Calculated properties

At the r2SCAN level, trigonal Ga2Al4O9 (P-3c1, #165) shows an atomic volume of 8.9 Å3/atom.
According to r2SCAN+rVV10, PbS3 (P21/m) has an atomic volume of 25.4 Å3/atom.
At the OFR2 level, A15 Mo3Os (Pm-3n, #223) shows an atomic volume of 15.2 Å3/atom. Experimentally, it has a volume of 15.33 Å³/atom (diffraction).
According to r2SCAN, orthorhombic SrMgH4 (Cmc2_1, #36) has an atomic volume of 12.4 Å3/atom.
According to r2SCAN, hexagonal Ti4SiN3 (P6_3/mmc, #194) has an atomic volume of 10.9 Å3/atom.
At the r2SCAN+rVV10 level, rhombohedral CaLa2CoO6 (R-3, #148) shows an atomic volume of 12.6 Å3/atom.
At the r2SCAN+rVV10 level, tetragonal Cu2GaBS4 (I-4, #82) shows an atomic volume of 16.1 Å3/atom.
According to r2SCAN, double perovskite K2LiInF6 has an atomic volume of 13.8 Å3/atom.
According to r2SCAN, orthorhombic PdPt2Zn8 (Immm, #71) has an atomic volume of 14.6 Å3/atom.
According to r2SCAN, triclinic Fe13Ti7O30 (P1, #1) has an atomic volume of 10.3 Å3/atom.
At the r2SCAN level, hexagonal LiHoGe (P-62m, #189) shows an atomic volume of 20.0 Å3/atom.
According to r2SCAN, tetragonal Ti10CrSb5 (I422, #97) has an atomic volume of 18.2 Å3/atom.
At the r2SCAN+rVV10 level, cubic As (I2_13, #199) shows an atomic volume of 23.5 Å3/atom. As measured, As (R-3m) has a volume of 21.53 Å³/atom (diffraction).
According to r2SCAN+U, orthorhombic Ni3O4 (Cmmm, #65) has an atomic volume of 9.9 Å3/atom.
At the r2SCAN level, tetragonal LaCu2GaGe (P4/nmm, #129) shows an atomic volume of 18.1 Å3/atom.
According to r2SCAN+rVV10, monoclinic Rb2KAlO3 (C2/m, #12) has an atomic volume of 18.3 Å3/atom.
At the HSE06 level, tetragonal Ga3AlP4 (I-42m, #121) shows an atomic volume of 20.4 Å3/atom.
According to r2SCAN, orthorhombic Ti4CrCuGe5 (I222, #23) has an atomic volume of 15.2 Å3/atom.
According to r2SCAN, tetragonal Ga4GeSb2Se (I-42m, #121) has an atomic volume of 26.3 Å3/atom.
According to r2SCAN, Y2GeAs (Cmcm) has an atomic volume of 23.9 Å3/atom.
At the r2SCAN level, rhombohedral Al2CS (R-3m, #166) shows an atomic volume of 15.9 Å3/atom.
At the r2SCAN level, cubic LiY12Co6 (Im-3, #204) shows an atomic volume of 24.6 Å3/atom.
According to r2SCAN, rhombohedral MgHgO2 (R-3m, #166) has an atomic volume of 13.3 Å3/atom.
At the r2SCAN level, tetragonal Ba3PbCl8 (I4/mmm, #139) shows an atomic volume of 31.8 Å3/atom.